Computed values

rev-vdW-DF2 gives tetragonal Li₂PbGeTe₄ (I4̄2m) an atomic volume of 30.5 Å3/atom.

DFT-r2SCAN predicts that CrB-type NbB (Cmcm) has an atomic volume of 11.4 Å3/atom. Measurements on it find a volume of 11.39 Å³/atom (diffraction).

DFT-PBEsol predicts that tetragonal Pd₃Al (I4/mcm) has an atomic volume of 14.3 Å3/atom.

DFT-r2SCAN gives trigonal Sc₂HfN₃ (P3̄m1) an atomic volume of 11.4 Å3/atom.